r2SCAN gives rhombohedral HfWMoC2 [R3m] a near-Fermi-level density of states (DOS, window half-width ≈ 0.2 eV) of 0.651 states/eV per atom. r2SCAN predicts that tetragonal cobalt fluoride [P42/mnm] (-2.4% biaxial strain parallel to (001)) has a net magnetization of 0.00 μB/atom. Experiment gives unstrained Ni2MnIn (L21, Fm-3m) a saturation moment per atom of 1.11 μB (spontaneous magnetisation at 4.2 or 5 K). PW91 predicts that cubic Ni2MnIn [Fm-3m] (-1.6% biaxial strain parallel to (001)) has a net magnetization of 1.09 μB/atom. PBEsol gives monoclinic Sc4InN5 [C2/m] a formation energy from the elements of -1.62 eV/atom. r2SCAN predicts that orthorhombic Mn5FeSn2 [Amm2] has a net magnetization of 1.78 μB/atom. r2SCAN gives tetragonal Rb4CuVF8 [P4/mmm] a largest on-site spin moment of 2.530 Bohr magnetons. Measurements on AlSb (F-43m) at ambient pressure find a volume of 28.86 Å³/atom (diffraction). rSCAN predicts that AlSb [R-3m] (at 2 GPa) has a volume per atom of 22.0 Å³/atom. rev-vdW-DF2 gives MnVN2Br2 [P-6m2] (+0.75% biaxial strain in the (0001) plane) a lattice strain perpendicular to the (0001) planes of -0.560 %.